Calculated properties

Task: estimate the HSE06+D3(BJ) result for ZrSeTe in Immm (at 4.5 GPa).
Answer: mean atomic volume 24.0 Å³ per atom

Task: estimate the LDA result for CdZrO3 in R-3 (at 6 GPa).
Answer: calculated lowest direct band-gap energy E_dir 3.677 eV

Task: estimate the r2SCAN result for CrPt2Sn in Fm-3m (remark: not the ground state).
Answer: electronic density of states near the Fermi level (within about 0.2 eV) 0.544 states/eV per atom, Fermi velocity averaged over the Fermi surface 6.286 10⁵ m/s, spin polarisation in the vicinity of the Fermi level 25.42 %, elastic tensor component C11 161.4 GPa, elastic tensor component C12 179.9 GPa and elastic tensor component C44 82.12 GPa

Q: What does PBEsol give for SrGd2NiO5 in Immm?
A: The electronic density of states near the Fermi level (within about 0.2 eV) is 0.295 states/eV per atom, the spin polarisation in the vicinity of the Fermi level is -66.63 % and the largest on-site spin moment is 6.768 μB.

Q: What does HSE06 give for PrVOSe2 in C2/m (-1% biaxial strain in the (001) plane)?
A: The magnetization M is 0.80 μB per atom.

Task: estimate the HSE06 result for La2AlInO6 in R-3 (cell parameters taken from La2ScAlO6).
Answer: calculated band gap 6.27 eV

Experiment gives B2O3 (phase not stated) a formation enthalpy of -1273.5 kJ/mol (298.15 K).
Q: What does PBEsol give for B2O3-II?
A: The ΔE_f is -2.47 eV/atom.

Task: estimate the optB86b-vdW result for Pb2HfNbSe6 in P4/mmm.
Answer: electronic density of states near the Fermi level (within about 0.2 eV) 0.506 states/eV per atom

Task: estimate the PBEsol result for NaRhF6 in R-3 (+1% (0001) biaxial strain, out-of-plane dimension fixed).
Answer: magnetization M 0.25 μB per atom

Task: estimate the PBEsol+DMFT result for TiSn3S4Te4 in C2.
Answer: highest long-lived on-site d-electron moment in the paramagnetic (PM) phase 0.031 μB, instantaneous d-shell moment (maximum over sites) 1.481 μB and quasiparticle mass enhancement 1/Z 1.019

Q: What does r2SCAN+D3(BJ)+SOC give for RbZnP in P-6m2?
A: The ΔE_f is -0.55 eV/atom.

Q: What does PBEsol give for Ag2In4BiSbTe4 in C222?
A: The mean atomic volume is 34.1 Å³ per atom.

Q: What does r2SCAN give for Pb7SnS6Se2 in C2/m (-1.5% biaxial strain in the (100) plane, other dimensions held)?
A: The E_strained − E_unstrained is 5.121 meV per atom and the average of the two in-plane principal stresses (tension taken as positive) is -1.998 GPa.

Q: What does PBEsol give for Au2InPd7Sn2 in Cm?
A: The mean atomic volume is 16.3 Å³ per atom.

Q: What does LDA give for HfTeSe4 in P2/m (remark: doubtful: it includes the strain energy of another functional's geometry)?
A: The ΔE_f is -0.67 eV/atom.

Q: What does r2SCAN+D3(BJ) give for O in P4_2/mnm (at 3 GPa) (remark: doubtful: two programs disagree under rVV10)?
A: The mean atomic volume is 13.6 Å³ per atom.

Q: What does r2SCAN give for LaLuV2O8 in I-4m2 (-2.4% biaxial strain in the (100) plane)?
A: The lattice parameter c is 6.236 Å, the theoretical density is 5.567 g/cm^3, the average nearest-neighbor distance is 1.802 Å, the shortest La–neighbor distance in the first coordination shell is 2.327 Å, the distance from La to its farthest first-shell neighbor is 2.517 Å and the strain along the (100) plane normal is 1.372 %.

Task: estimate the r2SCAN+rVV10 result for MoZrSe3Te in Pm.
Answer: mean atomic volume 23.9 Å³ per atom

Task: estimate the PBEsol result for Sc6Sn2C in P-3m1.
Answer: mean atomic volume 20.0 Å³ per atom

As measured, unstrained ZrGeO4 (I41/a) has a volume of 10.41 Å³/atom (diffraction).
Task: estimate the PBEsol result for ZrGeO4 in P4/nbm (+2% biaxial strain in the (001) plane).
Answer: mean atomic volume 10.5 Å³ per atom

Q: What does LDA give for Hg3S2Se in P6_3mc ((0001)-plane biaxial strain: +2%)?
A: The mean atomic volume is 26.4 Å³ per atom.

Task: estimate the HSE06 result for CoPt3Al12 in P4/mmm ((001)-plane biaxial strain: -2.25%).
Answer: calculated band gap 0.00 eV

Task: estimate the WC result for C14 TiCr2 in P63/mmc (-3% biaxial strain in the (0001) plane).
Answer: electronic density of states near the Fermi level (within about 0.4 eV) 0.811 states/eV per atom

Q: What does GLLB-SC give for Hf3ZrS8 in R-3m?
A: The harmonic average of the effective mass of holes over crystal directions is 0.434 m_0.

Q: What does r2SCAN give for YbPd2Pt in P4/mmm (-1.6% biaxial strain in the (001) plane)?
A: The calculated band gap is 0.00 eV.

In experiments on CO2 (Pa-3), the volume is 14.82 Å³/atom (150 K, diffraction).
Task: estimate the LDA result for CO2 in P42/mnm.
Answer: mean atomic volume 11.4 Å³ per atom

Task: estimate the MACE-MPA-0 (machine-learned potential) result for K2TaNbO6 in Fm-3m.
Answer: energy relative to the Cm phase 2.30 meV per atom

Q: What does PBEsol give for NaCu2InTiSe4 in P-42m?
A: The ΔE_f is -0.61 eV/atom.

Task: estimate the r2SCAN result for Cs2Ca2PAs in I-4m2.
Answer: conduction-band effective mass 0.55 m_0

Task: estimate the GFN1-xTB (tight binding) result for WPt7 in I4/mmm.
Answer: elastic tensor component C44 7.61 GPa, isotropic Poisson ratio (VRH) 0.455, polycrystalline longitudinal elastic wave velocity v_l 3.354 km/s, polycrystalline shear wave velocity 0.968 km/s and Debye temperature derived from elastic moduli 127.2 K

Q: What does PBEsol give for In2ScAl5N8 in Cm?
A: The conduction-band effective mass is 0.27 m_0.

Task: estimate the r2SCAN result for CaV3O8 in P2_1/m.
Answer: largest on-site spin moment 0.913 μB